Ga4AgAu3Y2 (#115), Y_i⁰, 30 atoms per supercell / SOGGA / average DOS within approximately ±0.4 eV of the Fermi level 0.398 states/eV per atom
Hf3GaN2 (P63/mmc), neutral B interstitial, 48-atom cell, from the pure elements / r²SCAN+SOC (remark: doubtful: it includes the strain energy of another functional's geometry) / formation energy E_f 0.35 eV
potassium hexafluoronickelate(IV) (K2NiF6) (#225), (111) surface plane, film thickness 14.0 Å / r²SCAN+rVV10 / E_vac − E_CBM 5.63 eV
PtOF2, Se substituting for F (2-fold site) in a sheet, 1 in 16 / PBEsol (remark: doubtful) / E_vac − E_CBM 7.14 eV
A15 AuTa3 / r2SCAN / average DOS within approximately ±0.4 eV of the Fermi level 1.063 states/eV per atom
Mo13W3 (#38), v_Mo⁰ (site 2 of 7), 32-site supercell, μ_Mo at the Mo-rich limit / PBEsol (remark: doubtful) / formation energy E_f 3.02 eV
V3Mo3Si2 (R32), (10-10) surface, 9.7 Å film / vdW-DF3-opt2 / work function Φ 4.42 eV
MnFeGe (Pmmn), (010) surface, 5.7 Å film / PBEsol+DMFT / largest local d moment surviving at long times in the paramagnet 3.807 μ_B / instantaneous d-shell moment (maximum over sites) 3.906 μ_B
PdSe6Br2 (#2), Cl_Br, 1 of 6 replaced / HSE06+D3(BJ) (remark: doubtful: it includes the strain energy of another functional's geometry) / substitutional energy -0.04 eV
SrAsO3 (#12) / SevenNet-l3i5 (machine-learned potential) / largest normal-mode wavenumber at the simulation cell's Brillouin-zone center 616.1 cm⁻¹
CaSn2S5 (P-1), (110) surface, 7.7 Å film / PBEsol / ionization potential 6.27 eV
BaZnIn6 (P4/mmm) / LDA / average DOS within approximately ±0.4 eV of the Fermi level 0.317 states/eV per atom
CoFe3 (#129), (100) surface plane, film thickness 8.4 Å / HSE06 / calculated band gap E_g 0.00 eV
Mn2AlSi (I4/mmm) / r²SCAN+rVV10 / ΔE_f -0.34 eV per atom
CaLiSb (#62), Cd_Li, 1 of 8 replaced / MVS (remark: doubtful) / total spin magnetic moment of the cell 0.477 μ_B / largest on-site spin moment 0.043 μ_B
Y2OsNiSi2Ge2 (Pm) / PET-OMat-S (machine-learned potential) / formation energy referenced to the Amm2 phases of Y2OsNiGe4 and Y2OsNiSi4 2.787 meV/atom
YbH2O2Cl (#11) / PBEsol / average volume per atom 11.3 Å3/atom; vs experiment: volume 11.44 Å³/atom (141 K, diffraction)
AuPd2RhBa6 (#146), N_i⁰, 30 atoms per supercell, pure elements as reference / rev-vdW-DF2 (remark: doubtful: it includes the strain energy of another functional's geometry) / formation energy E_f -0.91 eV
Al4Cu (#166), (10-11) surface plane, film thickness 4.9 Å / HISS (remark: doubtful) / work function Φ 4.26 eV
Bi2CuRb5 (#166) / HSE06 / elastic constant C44 1.53 GPa / ν_H 0.357 / aggregate compressional wave velocity V_P 2.101 km s⁻¹ / aggregate shear-wave velocity V_S 0.989 km s⁻¹ / Debye temperature from elastic constants 94.97 K
Ni2Pd2TiHf2As4 (#6) / r2SCAN / Hf–neighbour distance averaged over the 10 closest atoms 2.811 Å
potassium orthovanadate (K3VO4) (#121), (100) surface plane, film thickness 8.3 Å / r2SCAN / ionization potential 5.20 eV
Al2Pd4YCa (#187) / LDA (remark: doubtful: it includes the strain energy of another functional's geometry) / ΔE_f -0.87 eV per atom
Ni2LiIO6 (#146), v_Ni⁰ (site 1 of 2), 40 atoms per supercell / r2SCAN / average outward relaxation of the first-neighbor shell around the defect 0.095 Å / largest displacement of a host atom 0.381 Å
CuAg9 (#83) / r²SCAN+SOC / average DOS within approximately ±0.2 eV of the Fermi level 0.261 states/eV per atom
A15 Mo3Ge, W_Mo, 4.17% W doping / PBEsol+DMFT / largest local d moment surviving at long times in the paramagnet 0.078 μ_B / instantaneous d-shell moment (maximum over sites) 1.749 μ_B
InNi2La (#51), Mg_In, 1 of 8 replaced / r2SCAN / substitutional energy 0.65 eV
SnIn2Ti5 (#139) / PBEsol / elastic constant C33 166.4 GPa / elastic constant C44 88.41 GPa / ν_H 0.283 / aggregate compressional wave velocity V_P 5.350 km s⁻¹ / aggregate shear-wave velocity V_S 2.944 km s⁻¹ / Debye temperature from elastic constants 373.2 K
ZrNi5Zn7 (C2) / r2SCAN / unit-cell parameter a 9.673 Å / b 8.304 Å / cell length c 4.909 Å
Ag3MgCa4 (#123), Li_Ag (site 2 of 3), 1 of 12 replaced / HSE06 / average DOS within approximately ±0.4 eV of the Fermi level 0.637 states/eV per atom
TiB (Pnma), Pb substituting for Ti, 25% Pb / WC / average DOS within approximately ±0.4 eV of the Fermi level 0.374 states/eV per atom
TlNa2PO4 (#121), (100) surface plane, film thickness 5.6 Å / HSE06 / calculated smallest direct gap 4.431 eV